First-principles data

Compound; Symmetry; Case; observed; Method; Result
Al13Co4Si4; F-43m; -; -; DFT (PBE); largest spin moment on one atom 0.000 μB
Ni7Gd3BP; P63/mmc; -; -; PBE+U; largest spin moment on one atom 6.940 μB
ZnCuO2; R-3m; pressure: 12 GPa; -; HSE06 hybrid DFT; largest spin moment on one atom 0.635 μB
SnCo3Rb2F12; R-3m; -; -; r2SCAN meta-GGA; largest spin moment on one atom 2.770 μB
ZnMn2O4; Imma; +1% biaxial strain in the (001) plane; -; DFT-LDA; largest spin moment on one atom 4.488 μB
RhFeNaF6; P42nm; -; -; PBE+U; largest spin moment on one atom 3.790 μB
BaLa2Fe2O7; I4/mmm; -; -; PBE+U; largest spin moment on one atom 4.180 μB
VTeO3F; P21/m; -; -; PBE+U; largest spin moment on one atom 1.920 μB
Na4MnF7; I-4m2; -; -; PBE+U; largest spin moment on one atom 3.830 μB
NiCu2O2F; P-3m1; -; -; PBE+U; largest spin moment on one atom 1.720 μB
tolbachite (CuCl2); -; -; ordered moment = 0.5 μB (for Cu, at 2 K, by neutron diffraction, on a powder); PBE+D4; "largest spin moment on one atom 0.488 μB; energy relative to the R-3m structure -51.51 meV/atom"
TlZnGd; P63/mmc; -; -; DFT (PBEsol); largest spin moment on one atom 6.885 μB
Li8VO6; R-3; +0.75% biaxial strain in the (0001) plane; -; PW91; largest spin moment on one atom 0.941 μB
SbFeO3; R3c; -; -; r2SCAN meta-GGA; largest spin moment on one atom 4.010 μB
TlCo3O4; I4/m; -; -; r2SCAN meta-GGA; largest spin moment on one atom 2.500 μB
Cr2K4O5; C2/c; -; -; PBE+U; largest spin moment on one atom 2.790 μB
FeMnK2F6; P21/m; -; -; PBE+U; largest spin moment on one atom 4.660 μB
EuOs4Sb12; Im-3; +2% uniaxial strain along [111]; -; DFT (PBE); "largest spin moment on one atom 6.807 μB; energy relative to the unstrained cell 3.094 meV/atom; uniaxial stress, positive in tension 2.058 GPa"
BiNi5As; Fd-3m; -; -; DFT (PBE); largest spin moment on one atom 0.000 μB
Fe3WLi2O8; Cc; -; -; PBE+U; largest spin moment on one atom 4.270 μB
NbCrO4; I-4m2; -; -; DFT (PBE); largest spin moment on one atom 2.760 μB
TiV3O8; Pmm2; -; -; HSE06 hybrid DFT; largest spin moment on one atom 0.834 μB
MoTaO4; P21/c; -; -; DFT (PBE); largest spin moment on one atom 2.353 μB
FeAuNa4O5; Cmcm; -; -; PBE+U; largest spin moment on one atom 4.200 μB